Simulation summary

trigonal Cd₅HgS₄Se₂ (P3m1) by DFT-r2SCAN (remark: doubtful) -> c-axis phonon thermal conductivity κph at T = 300 K 1.955 W/m-K
3R-tungsten disulfide by r²SCAN+rVV10 (remark: doubtful) -> c-axis phonon thermal conductivity κph at T = 300 K 2.712 W/m-K [observed: WS2 (P63/mmc): thermal conductivity 2.9 W/(m K) (along c, 295 K, frequency-domain thermoreflectance)]
tetragonal Mg₂SnSiAs₄ (I4̄) by DFT-r2SCAN (remark: doubtful) -> c-axis phonon thermal conductivity κph at T = 300 K 13.99 W/m-K
rhombohedral Al₂B₂P₃Sb (R3m) by DFT-r2SCAN (remark: doubtful) -> c-axis phonon thermal conductivity κph at T = 300 K 16.08 W/m-K
trigonal Be₃Zn₃S₄Te₂ (P3m1) by DFT-r2SCAN (remark: doubtful) -> c-axis phonon thermal conductivity κph at T = 300 K 9.286 W/m-K
1T-hafnium diselenide (P3̄m1), -2.4% (0001) biaxial strain by r²SCAN+D3(BJ) (remark: doubtful) -> c-axis phonon thermal conductivity κph at T = 300 K 1.877 W/m-K
hexagonal molybdenum dinitride (P6̄m2) by DFT-r2SCAN (remark: doubtful: two programs disagree under PBEsol) -> c-axis phonon thermal conductivity κph at T = 300 K 172.5 W/m-K
tetragonal YTeBr (P4/nmm) by DFT-PBEsol (remark: doubtful: two programs disagree under PBEsol) -> c-axis phonon thermal conductivity κph at T = 300 K 1.802 W/m-K
β-gallium selenide (P6₃/mmc) by r²SCAN+D3(BJ) (remark: doubtful) -> c-axis phonon thermal conductivity κph at T = 300 K 1.313 W/m-K [observed: GaSe (P-6m2): thermal conductivity 2 W/(m K) (single crystal, along c, 300 K, read from curves of Guseinov & Rasulov 1966)]
rhombohedral AlSiSe (R3̄m) by rVV10 (remark: doubtful) -> c-axis phonon thermal conductivity κph at T = 300 K 2.563 W/m-K
InAl4P3Bi2 (R3m) by DFT-PBEsol (remark: doubtful) -> c-axis phonon thermal conductivity κph at T = 300 K 3.353 W/m-K
Al7P2Sb5 (R3m) by DFT-PBEsol (remark: doubtful) -> c-axis phonon thermal conductivity κph at T = 300 K 15.27 W/m-K
tetragonal Sr₂TeF₂ (I4/mmm) by DFT-PBEsol (remark: doubtful: two programs disagree under PBEsol) -> c-axis phonon thermal conductivity κph at T = 300 K 2.841 W/m-K
tetragonal CuIn₂PS₂ (I4̄m2) by DFT-PBEsol (remark: doubtful) -> c-axis phonon thermal conductivity κph at T = 300 K 7.730 W/m-K
trigonal Ca₂Zn₂O₂SeTe (P3m1) by DFT-r2SCAN (remark: doubtful) -> c-axis phonon thermal conductivity κph at T = 300 K 2.575 W/m-K
AgIn3P2Se2 (P-4m2) by DFT-PBEsol (remark: doubtful: two programs disagree under PBEsol) -> c-axis phonon thermal conductivity κph at T = 300 K 1.466 W/m-K